DFT results

At the HSE06 hybrid DFT level, rhombohedral ordered Ba2IrAl0.25Ga0.75 in R3m, #160 shows a volume of 37.7 Å³/atom.
At the GGA-PBEsol level, orthorhombic Ca2GeS4 in Fddd, #70 shows a volume of 24.3 Å³/atom.
At the GGA-PBEsol level, monoclinic Ag6Al in C2/m, #12 shows a volume of 16.4 Å³/atom.
At the r2SCAN meta-GGA level, Mg2Sn2GeO8 in C2/m shows a volume of 11.7 Å³/atom.
According to r2SCAN+SOC, RuInPb in Imma has a volume of 22.5 Å³/atom.
According to MACE-MPA-0 (machine-learned potential), orthorhombic V3Ru5 in Pbam, #55 has a volume of 13.8 Å³/atom.
At the r2SCAN meta-GGA level, Ba4Ca4Zn3Cd in Cm shows a volume of 40.1 Å³/atom.
According to Tersoff (force field), orthorhombic ordered Si0.75Ge0.25 in Fmm2, #42 has a volume of 21.9 Å³/atom.
According to r2SCAN meta-GGA, orthorhombic VCu in Pmma, #51 has a volume of 12.3 Å³/atom.
At the MS1 level, cubic Ba3PbO5 in P-43m, #215 shows a volume of 21.5 Å³/atom.
When YAlO3 (P63/mmc) is measured, the volume is 12.34 Å³/atom (diffraction). At the GGA-PBEsol level, orthorhombic YAlO3 in Pnma, #62 shows a volume of 10.1 Å³/atom.
At the GGA-PBEsol level, NbPtCu4 in F-43m shows a volume of 12.7 Å³/atom.
According to PET-OMAD-S (machine-learned potential), orthorhombic Pt3Sb2 in Ibam, #72 has a volume of 18.9 Å³/atom.
According to SOGGA, LaIr2O6 in P-31m has a volume of 13.4 Å³/atom.
According to HSE06 hybrid DFT, YBiO3 in R-3 has a volume of 15.5 Å³/atom.
According to PET-OMAD-S (machine-learned potential), Ba2SrAu6 in P6/mmm has a volume of 26.3 Å³/atom.